DFT-HSE06 predicts that Mg₂Al₂Se₅ [No. 5] has a calculated VBM–CBM gap of 3.2 eV.
r2SCAN+U predicts that Na₂Cu(SO₄)₂ [No. 12] has a magnetization M of 0.0 μ_B/atom.
DFT-PBEsol gives Hf6N2Po [C2221] a rigidity modulus of 64 GPa and a tensile modulus of 167 GPa.
DFT-r2SCAN gives Tc3Si [Immm] a heat of formation of -0.3 eV/atom.
DFT-r2SCAN gives Ni₄GaAl₃ [No. 229] a heat of formation of -0.6 eV/atom.
DFT-r2SCAN predicts that MgPtMoO₆ [No. 113] has a rigidity modulus of 72 GPa and a tensile modulus of 192 GPa.
DFT-r2SCAN gives SrLa₄NiS₄ [No. 63] a magnetization M of 0.0 μ_B/atom.
r2SCAN+rVV10 predicts that Ba₂CuSi [No. 160] has a magnetization M of 0.0 μ_B/atom.
DFT-r2SCAN predicts that Sc₄MgCu₃ [No. 229] has an atomic volume of 18 Å3/atom.
DFT-HSE06 gives Cs₂InGaSe₄ [No. 5] a calculated VBM–CBM gap of 3.2 eV.
DFT-r2SCAN gives HgCd₃In₅Ga₃S₁₆ [No. 160] a rigidity modulus of 24 GPa and a tensile modulus of 66 GPa.
DFT (LDA) gives LaCeO₂ [No. 187] (compare: mixture) a LDA equilibrium volume of 18.31 Å3/atom, an E_form calculated within the LDA of -2.959 eV/atom and a largest atomic magnetic moment in the local density approximation of 0.66 μB.
DFT-r2SCAN gives a neutral N vacancy in FeHf29N40 [C2/m] a vacancy-induced Δμ_tot of 1 μB.
HSE06, as a correction to r2SCAN+rVV10 gives the (001) surface of GeNb2Mo2S8 [Cmce] (against: TiO2) an ionisation energy calculated with HSE06 of 4.97 eV and a HSE06 electron affinity of 3.84 eV.
optB86b-vdW predicts that SiPN [No. 62] has a heat of formation of -0.6 eV/atom.
DFT-r2SCAN gives MgFePd₂ [No. 139] a crystallographic density Dx of 8.27 g/cc, an energy relative to the most stable decomposition products of 75 meV per atom, an atomisation energy per atom of 4.01 eV/atom and a DOS at the Fermi level of 0.54 per eV per atom.
DFT-r2SCAN predicts that NaTi₂O₄ [No. 227] has a maximum on-site magnetic moment of 0.26 μB, a μ_0M_s of 0.11 T, an abs((N_↑ − N_↓)/(N_↑ + N_↓)) at EF of 25 % and a min(E_non-FM) − EFM of 4 meV per magnetic atom.
r2SCAN+rVV10 gives CaPb2Y7Bi6Te24 [R3m] an atomic volume of 35 Å3/atom.
DFT-PBEsol predicts that In₂(TeO₃)₃ [No. 176] has a magnetization M of 0.0 μ_B/atom.
As measured, WMoS4 (alloy, P63/mmc) has a band gap of 1.4 eV (photoluminescence at ambient conditions). DFT-HSE06 predicts that WMoS4 [P-6m2] has a calculated VBM–CBM gap of 1.4 eV.
r2SCAN+U gives NaNiAsO4 [R-3] a calculated direct band gap of 3.68 eV.
DFT-r2SCAN gives Hf15Ti47TaSi [Pm] a magnetization M of 0.0 μ_B/atom.
DFT-r2SCAN gives Ta₃CdP₂S₂ [No. 187] a heat of formation of -1.0 eV/atom.
DFT-r2SCAN predicts that the Sr₃Ru₄Sn₁₃ (100) surface [No. 223] has a γ_surf of 0.8 J/m^2.
DFT-HSE06 gives SnGe₄Si [No. 86] a calculated direct band gap of 0.68 eV and a calculated band-gap energy (incl. SOC) of 0.52 eV.
DFT-r2SCAN predicts that the Na₃SbO (001) surface [No. 2] has a γ_surf of 0.3 J/m^2.
DFT-r2SCAN predicts that BeSnAs₂ [No. 33] has a heat of formation of -0.2 eV/atom.
DFT-PBEsol predicts that L11 PtAg has a heat of formation of 0.0 eV/atom.
r2SCAN+rVV10 gives Mg₂GaSbO₆ [No. 146] a rigidity modulus of 94 GPa and a tensile modulus of 238 GPa.
r2SCAN+U predicts that ZnNiTcO₄ [No. 20] (remark: the magnetic order is undecided) has a magnetization M of 0.0 μ_B/atom.
DFT-PBEsol gives SrGeN₂ [No. 19] a crystallographic density Dx of 5.53 g/cc.
DFT-r2SCAN gives the CoZr₂N₂Se₂ (0001) surface [No. 166] (remark: may be polar) a γ_surf of 0.9 J/m^2.